Calculated properties

RaAg2SiS4 (I222) by HSE06 -> volume 24.2 Å³ per atom
CaPbTl2Se2Br2 (R3m) by mTASK -> computed band gap 2.60 eV
FeAlSn (I4mm) by LDA+SOC -> density of states within about 0.2 eV of the Fermi level 0.371 states/eV per atom, largest spin moment on one atom 1.085 μB, largest orbital moment on one atom, in size 0.043 μB
ReRu2Sb (I4/mmm) by LDA -> lowest optical phonon at the zone centre (negative if imaginary) 53.82 cm⁻¹
Ba2Ga2O5 (Imma) by MACE-MPA-0 (machine-learned potential) -> lowest optical phonon at the zone centre (negative if imaginary) -189.1 cm⁻¹
Sr4SbNBr2 (P2_1/m) by PET-OMat-S (machine-learned potential) (remark: without LO-TO splitting) -> highest zone-center phonon 385 cm⁻¹
ordered Sn0.125Ge0.25Si0.625 (Pmm2) by r2SCAN+rVV10 -> formation energy 0.08 eV per atom
TiTaPt2AlCu3 (Pmm2), -2% biaxial strain in the (001) plane by PBEsol -> density of states within about 0.2 eV of the Fermi level 0.626 states/eV per atom, energy relative to the unstrained cell 5.553 meV/atom, mean in-plane stress, positive in tension -3.082 GPa
MnNiGa2 (P4/mmm) by MS2 -> volume 12.5 Å³ per atom
FeNb2O6 (P42/mnm) by r2SCAN+rVV10 -> largest spin moment on one atom 3.595 μB; vs expt.: FeNb2O6 (Pbcn): ordered moment = 3.87 μB (for Fe, 4.2 K)
ZnAu (P4/mmm), on the lattice of TaAu by PBEsol -> bulk modulus 78 GPa; vs expt.: unstrained ZnAu (Pm-3m): bulk modulus = 131.5 GPa (single crystal, from measured elastic constants)
Ba2MgSeO6 (Fm-3m), under biaxial strain of +2.4% in the (001) plane by PBEsol -> median energy of the optical transitions 8.778 eV, energy relative to the unstrained cell 8.176 meV/atom, mean in-plane stress, positive in tension 4.419 GPa
Sr2NaAuO4 (P4/mmm) by LDA -> hole mass (harmonic mean over directions) 1.214 m_e
Ca3Al3Sn2NbO14 (P321) by revTPSS -> volume 12.9 Å³ per atom
Ag2CuSn2 (I4mm) by PBEsol (remark: without LO-TO splitting) -> highest zone-center phonon 164 cm⁻¹
Ir2CoPdSi2 (P3m1) by HSE06 -> density of states within about 0.4 eV of the Fermi level 0.297 states/eV per atom, spin polarisation near the Fermi level -9.49 %, largest spin moment on one atom 2.177 μB
VFeCoPd (Pmmm) by PBEsol+SOC (remark: doubtful) -> density of states within about 0.2 eV of the Fermi level 0.514 states/eV per atom, largest spin moment on one atom 2.123 μB, largest orbital moment on one atom, in size 0.044 μB
Cd3SeTe2 (I4/mmm) by PET-OMAD-S (machine-learned potential) -> lowest optical phonon at the zone centre (negative if imaginary) 11.26 cm⁻¹
TiCu2Zn (P4/mmm) by HSE06 (remark: doubtful: it includes the strain energy of another functional's geometry) -> formation energy -0.03 eV per atom
LiNbCl6 (R-3) by vdW-DF-cx -> elastic constant C13 11.83 GPa, elastic constant C33 46.47 GPa, elastic constant C44 15.48 GPa, Poisson's ratio (Hill average) 0.222, longitudinal speed of sound in a polycrystal 3.766 km/s, transverse speed of sound in a polycrystal 2.252 km/s
AgSn (Pm-3m) by PBEsol+D3(BJ) -> density of states within about 0.2 eV of the Fermi level 0.366 states/eV per atom, mean Fermi velocity 11.79 10⁵ m/s
LaCo2SiN (Cmcm) by r2SCAN -> reflectance at 589 nm 53.83 %, refractive index at 589 nm 2.645, extinction coefficient at 589 nm 3.103, refractive index at 193 nm 1.909, extinction coefficient at 193 nm 1.734
rock-salt InAs by r2SCAN -> volume 23.0 Å³ per atom; vs expt.: InAs (F-43m): volume = 27.79 Å³/atom (diffraction)
Co3Ru4Cu5 (P3m1) by r2SCAN+rVV10 (remark: doubtful: it includes the strain energy of another functional's geometry) -> formation energy 0.17 eV per atom